Q: What does optB88-vdW give for CsCl-type LaAg (Pm-3m)?
A: The D(E) averaged from about 0.2 eV below to about 0.2 eV above EF is 1.234 states/eV per atom, the mean Fermi velocity ⟨vF⟩ is 4.198 10⁵ m/s, the G_VRH is 13.91 GPa, the Young's modulus (Voigt–Reuss–Hill average) is 38.40 GPa, the C11 is 62.27 GPa and the C12 is 48.94 GPa.
Experiment gives it a C11 of 60.3 GPa (270 K, elastic constant measurement) and a C12 of 43.2 GPa (270 K, elastic constant measurement).

Q: What does DFT (PBEsol) give for AlB2Hf2 (Cmmm, no. 65)?
A: The D(E) averaged from about 0.2 eV below to about 0.2 eV above EF is 0.272 states/eV per atom.